| crystal | symmetry | functional | result | experimental value |
|---|---|---|---|---|
| potassium dithiomolybdate | #15 | HSE06 hybrid DFT | computed bandgap 2.79 eV | - |
| Al2ClF25Sr10 | #227 | HSE06 hybrid DFT | computed direct band gap 8.31 eV | - |
| MgMn3S4 | Pm-3m | r2SCAN meta-GGA | volume per atom 17.4 Å³/atom | - |
| CeCl2F6 | #12 | r2SCAN+rVV10 | net spin moment 0.00 Bohr magnetons per atom | - |
| GaHSiSr | #156 | r2SCAN meta-GGA | volume per atom 18.7 Å³/atom | volume = 19.00 Å³/atom (diffraction) |
| Cd2Si2SbAs3 | C2 | a calculation of effective masses (r2SCAN on HSE06's structure, without spin-orbit coupling) | hole effective mass in the lightest direction 0.13 m0; largest principal effective mass of holes 0.63 m0; energy separation between the highest and second-highest valence bands at the VBM k-point 0.25 eV; minimum CB to CB+1 separation ΔE_min around the CBM 0.66 eV; minimum energy spacing between the highest and second-highest valence bands near the band edge 0.18 eV; splitting between the spin-up and spin-down conduction band minima 0.00 eV | - |
| K2O9S2Zn2 | #79 | HSE06 hybrid DFT | computed direct band gap 3.98 eV | - |
| AlY3 | #221 | DFT (PBEsol) | ρ_calc 4.66 g/cc; DOS at the Fermi level 1.26 per eV per atom | - |